Calculated properties

HSE06 run on CaIrO3-type MgGeO3, +2% (100) biaxial strain finished: photon energy at which the absorption coefficient reaches 10 μm⁻¹ = 5.821 eV, R(589 nm) = 9.003 %, n at 589 nm = 1.857, imaginary refractive index (589 nm) = 0.000, n at 193 nm = 2.075, imaginary refractive index (193 nm) = 0.222 [experiment: unstrained MgGeO3 (phase not stated): refractive index = 1.741 (at 589 nm, least principal value)]
LDA run on tetragonal Mo2Al3 (#139) finished: atomic volume = 14.8 Å3/atom
rev-vdW-DF2 run on monoclinic C3H9Br2IS (#15) finished: atomic volume = 14.9 Å3/atom [experiment: volume = 15.46 Å³/atom (293 K, diffraction)]
r2SCAN run on Be2HgZnTeSe3 (Cm) finished: hole conductivity effective mass (directional harmonic mean) = 0.340 m₀
HISS run on tetragonal TaCo3Al2 (#123) finished: density of states N(E) averaged over approximately E_F ± 0.2 eV = 0.293 states/eV per atom
r2SCAN run on monoclinic HfTi5Sn2O (#8) finished: ρ = 7.452 g/cm^3, mean NN distance = 2.304 Å, unit cell dimension a = 10.52 Å, b-axis lattice constant = 5.901 Å, unit-cell parameter c = 4.818 Å, conventional unit-cell parameter β = 90.09 degrees
PBEsol run on trigonal Hf3FeCo2 (#164), +6.75% [11-20]/[1-100] shear strain finished: mean NN distance = 2.618 Å, distance from hafnium to the closest atom in its first coordination shell = 2.611 Å, first-shell Hf bond distance (max.) = 2.765 Å
PBEsol run on tetragonal Co2RuNi2Al5 (#99) finished: atomic volume = 11.9 Å3/atom
MS-PBEl run on rhombohedral Fe3Zn (#166), FM finished: magnetic moment = 1.98 Bohr magnetons per atom
HSE06 run on orthorhombic MgInCl5 (#71) finished: computed direct gap E_g,dir = 3.540 eV, median optical excitation energy = 10.42 eV
PBEsol run on CoPtNi2Al4 (P4mm) finished: minimum optical phonon frequency ω_min at the Γ point (imaginary modes negative) = 78.89 1/cm
PBEsol run on BeZn4S3Se2 (R3m) finished: minimum optical phonon frequency ω_min at the Γ point (imaginary modes negative) = 42.48 1/cm
r2SCAN run on tetragonal RhAu8 (#139), -1.5% uniaxial strain parallel to [001] finished: mean transverse normal strain = 0.722 %
PBEsol run on rhombohedral Al8As3Sb5 (#160), under 8 GPa finished: computed direct gap E_g,dir = 0.524 eV
rev-vdW-DF2 run on trigonal WMo2Se4Te2 (#156) finished: atomic volume = 22.7 Å3/atom
PBEsol+D3 run on monoclinic Ge3As2Sb (#12), -1.5% (001) biaxial strain (remark: doubtful: it relaxed to a cell whose proportions differ from the given one's by over 8%) finished: energy relative to the unstrained structure = 4.696 meV atom⁻¹, average of the two in-plane principal stresses (tension taken as positive) = -2.187 GPa